Simulation summary

formula	symmetry	system	method	calculated smallest direct gap [eV]	experimental value
α-GeSe	Pnma	+1% uniaxial strain along [010], other dimensions held	HSE06 hybrid DFT	1.543	unstrained GeSe (orthorhombic layered, Pnma): smallest direct gap 1.21 eV (300 K, photoreflectance)
MgSrS2O8	No. 148	-1.5% biaxial strain parallel to (0001)	DFT (PBEsol)	6.247	-